Crystal & Space group & Theory & Mean atomic volume [Å^3/atom] & lab value \\
\hline
WTaCuO$_{6}$ & P$\bar{4}$2$_{1}$m & r2SCAN+U & 11.7 & - \\
Ti$_{3}$PtSr$_{4}$O$_{12}$ & P4/mnc & r²SCAN & 12.0 & - \\
Ac$_{6}$Sb$_{5}$F$_{3}$ & P2/c & r2SCAN+rVV10 & 31.4 & - \\
Li3MgCd2Te3Br3 & Pmn21 & r²SCAN & 30.6 & - \\
PtZn$_{35}$Te$_{36}$ & Pmm2 & r2SCAN+rVV10 & 28.1 & - \\
Sr3Sc2N4 & C2/c & r²SCAN & 17.6 & - \\
PrNiGe3 & Cmmm & r²SCAN & 18.9 & - \\
Sn$_{2}$Nb$_{3}$B$_{4}$ & Cmmm & r²SCAN & 13.8 & - \\
NbSnS$_{2}$ & P6$_{3}$/mmc & r²SCAN & 21.1 & volume 20.78 Å³/atom (diffraction) \\
Hf2TiWC4 & P2/m & r²SCAN & 11.2 & - \\
NbSr$_{2}$O$_{4}$ & Cmce & r²SCAN & 14.6 & - \\
La4GeN3 & P21/m & r²SCAN & 20.9 & - \\
MgHf2N3 & P-3m1 & r²SCAN & 11.3 & - \\
KCuZnTiS4 & Ama2 & r²SCAN & 23.8 & - \\
AcHO & P4/nmm & r²SCAN & 17.5 & - \\
Nb$_{2}$TiSr$_{2}$Tl$_{2}$O$_{10}$ & I4/mmm & PBEsol & 13.9 & - \\